Simulation summary

With HSE06 hybrid DFT, we obtain for Pb2GaTaO6 (R3) a calculated energy gap of 4.01 eV.
With DFT (PBEsol), we obtain for LiMgZnAl (F-43m, cubic) a calculated energy gap of 0.00 eV.
With G0W0 with spin-orbit coupling, we obtain for K2RuPbH6 (Fm-3m, cubic) a calculated energy gap of 1.08 eV.
With HSE06 hybrid DFT, we obtain for KInH4 (I4_1/a, tetragonal) a calculated energy gap of 5.21 eV.
Calculations on NbRu (P4/mmm, tetragonal) with r2SCAN meta-GGA yield a calculated energy gap of 0.00 eV.
Calculations on Sc2Zr3Bi3 (P6_3/mcm, hexagonal) with DFT (PBE) yield a calculated energy gap of 0.00 eV.
Calculations on Li2GeI4 (Pnma, orthorhombic) with r2SCAN meta-GGA yield a calculated energy gap of 2.11 eV.
Calculations on La3Se4 (I-43d) with r2SCAN meta-GGA yield a calculated energy gap of 0.00 eV. In the lab, it shows a band gap of 0 eV (a metal, no gap).
With DFT (PBEsol), we obtain for NaTiF5 (Immm, orthorhombic) a calculated energy gap of 4.16 eV.
With r²SCAN+rVV10, we obtain for Zr2PTe2 (R-3m) a calculated energy gap of 0.00 eV.
With r2SCAN meta-GGA, we obtain for KNa2In2As3 (P-4m2) a calculated energy gap of 0.06 eV.
With HSE06 hybrid DFT, we obtain for SrAlTcO6 (P312, trigonal) a calculated energy gap of 2.46 eV.
Calculations on NiZnAl2 (Fm-3m, cubic) with r2SCAN meta-GGA yield a calculated energy gap of 0.00 eV.
With r2SCAN meta-GGA, we obtain for Ta2N3 (P-4m2, tetragonal) a calculated energy gap of 0.00 eV.
With HSE06 hybrid DFT, we obtain for NiPt3S4 (Cmmm) a calculated energy gap of 1.36 eV.
Calculations on Sb2(AsO4)(PO4) (P-1) with DD-r²SCANH with spin-orbit coupling yield a calculated energy gap of 6.23 eV.
Calculations on CaWN3 (P1) with DD-r²SCANH with spin-orbit coupling yield a calculated energy gap of 1.90 eV.
With HSE06 with spin-orbit coupling, we obtain for Re2SeS3 (P-1) a calculated energy gap of 1.62 eV.
With HSE06 with spin-orbit coupling, we obtain for ZnGa2SiP4 (I-42m, tetragonal) a calculated energy gap of 2.12 eV.
With r2SCAN meta-GGA, we obtain for Rh2UO6 (P-31m, trigonal) a calculated energy gap of 0.38 eV.
Calculations on KMo3O9 (Cm) with r²SCAN+rVV10 yield a calculated energy gap of 0.00 eV.
With r2SCAN meta-GGA, we obtain for Y3Pd9B2 (P4/mmm, tetragonal) a calculated energy gap of 0.00 eV.
Calculations on NaSrInO3 (C2/m, monoclinic) with HSE06 hybrid DFT yield a calculated energy gap of 3.94 eV.
Calculations on Rb3I2 (R-3m, rhombohedral) with rev-vdW-DF2 yield a calculated energy gap of 0.00 eV.